Simulation summary

According to PBEsol, orthorhombic Cd₃PSb [Pmm2] has a volume per atom of 26.2 Å^3/atom.
At the PBE level, orthorhombic TaNbV [Imma] (ε_biax = -1.5% in the (001) plane) shows a volume per atom of 16.7 Å^3/atom.
At the PBE level, tetragonal niobium nitride (NbN) [I4₁md] (ε_biax = +2% in the (100) plane) shows a volume per atom of 11.3 Å^3/atom. In the lab, unstrained NbN (Fm-3m) shows a volume of 10.57 Å³/atom (diffraction).
At the PBEsol level, TiWVN3 [Imm2] shows a volume per atom of 9.3 Å^3/atom.